First-principles data

In4GaB3N8 (P3m1); HSE06@PBE; computed band gap 1.13 eV
BeCd3S2Se2 (P3m1); DFT (PBEsol) (remark: doubtful); mean electronic dielectric constant ε∞ 6.684; directionally averaged long-wavelength refractive index 2.585
Cs2ClBr (P4/mmm), +3% biaxial strain in the (001) plane, other dimensions held; DFT (PBEsol); me* 0.33 mₑ
HfSSe (P-3m1), ordering with P-3m1 symmetry, 38% of pairs unlike; DFT-LDA (remark: doubtful: it includes the strain energy of another functional's geometry); total energy minus that of the P3m1 configuration in which 38% of pairs are unlike -1.164 meV/atom
NbTaC2 (R-3m); WC; computed band gap 0.00 eV
CaBaTi2O6 (P4mm); DFT (PBEsol); computed lowest direct bandgap 2.273 eV
Mo2S2SeTe (P3m1), -1.2% biaxial strain in the (0001) plane; PBE+D3(BJ); unit cell dimension a 3.220 Å; lattice parameter c 12.67 Å; crystallographic density Dx 6.753 g/cm3; mean distance to the closest neighbouring atom 2.491 Å; shortest Te–neighbor distance in the first coordination shell 2.688 Å; d_max from Te to its first coordination shell 2.688 Å
NbRu (P4/mmm); DFT (PBEsol); cell volume per atom 15.4 Å³/atom; vs lab value: volume 15.21 Å³/atom (diffraction)
GeZrO3 (Amm2); PW91; reciprocal of the direction-averaged inverse hole effective mass 0.870 mₑ
molybdenum disulfide, atomically thin sheet, +2% uniaxial strain along the shortest lattice vector, other dimensions fixed; REBO (force field); E(ε) − E(0) 5.460 meV/atom; uniaxial stress as force per unit width (positive for tension) 2.986 N/m
tungsten trisulfide (Pm-3m); optB88-vdW (remark: doubtful); lowest ω_opt(Γ) (< 0 if imaginary) -41.97 1/cm
ScB5N6 (P-6m2); DFT-LDA; D(E) averaged from about 0.4 eV below to about 0.4 eV above EF 0.122 states/eV per atom